monoclinic ordered Ga1.5Al0.5O3 (Cm, monoclinic), +2% uniaxial strain along [010]; PET-MAD-S 1.6 (machine-learned potential); average volume per atom: 10.4 Å³ per atom
trigonal Si5C (P3m1, trigonal); GFN1-xTB (tight binding); density of states within about 0.2 eV of the Fermi energy: 0.037 states/eV per atom
Al3GaO6 (R3); MACE-MPA-0 (machine-learned potential); average volume per atom: 9.0 Å³ per atom
open-framework Si (Si24), at 2 GPa; PBE; maximum first-shell Si–neighbour separation r_max: 2.377 angstrom; relative change in volume ΔV/V0: -2.441 %
rhombohedral Tl6WO6 (R-3, rhombohedral); PBE; electron effective mass: 0.68 m_0
cubic SrTiO3 (Pm-3m), -0.8% uniaxial strain along [110]; rigid-ion Morse (force field); elastic strain energy: 0.624 meV atom⁻¹; applied uniaxial stress (σ > 0 for tension): -2.081 GPa
trigonal HfCrSb2 (P-3m1, trigonal); PBEsol; a: 3.993 angstrom; cell length c: 6.264 angstrom; crystal density: 9.099 g cm⁻³; mean NN distance: 2.739 angstrom; shortest bond length from Hf to its first coordination sphere: 2.896 angstrom; maximum first-shell Hf–neighbour separation r_max: 3.132 angstrom
trigonal GaB2Al3P6 (P31m, trigonal); PBEsol; E_form: -0.32 eV/atom
monoclinic CdSnO3 (Cm, monoclinic); HSE06@PBE; theoretical Eg^dir: 1.845 eV [experiment: CdSnO3 (Pnma): band gap 3.0 eV (powder)]
rhombohedral Ti2CN (R-3m, rhombohedral); revPBE; density of states within about 0.2 eV of the Fermi energy: 0.340 states/eV per atom; Fermi velocity averaged over the Fermi surface: 5.847 10⁵ m/s
orthorhombic Ga2AlB3P6 (Amm2, orthorhombic); LDA; theoretical Eg^dir: 0.846 eV
SnSi5Ge6 (Pmm2), +0.75% uniaxial strain along [010]; PBEsol; average volume per atom: 22.6 Å³ per atom
orthorhombic In3PAs2 (C222, orthorhombic); MACE-MPA-0 (machine-learned potential); longitudinal sound velocity vl (polycrystalline): 4.193 km s⁻¹; transverse wave speed cT in a polycrystalline solid: 2.141 km s⁻¹; Debye temperature from elastic constants: 233.5 K
spinel MgSc2S4; r2SCAN; theoretical Eg^dir: 1.999 eV [experiment: band gap 3.0 eV (powder, 300 K, optical)]
MgZn4SSe4 (Imm2); PET-MAD-S 1.6+D3(BJ) (machine-learned potential); lowest q = 0 optical phonon frequency ν_opt (minus sign if imaginary): 50.81 cm⁻¹
TiN; LDA (remark: without LO-TO splitting); highest Γ-point phonon frequency: 553 cm⁻¹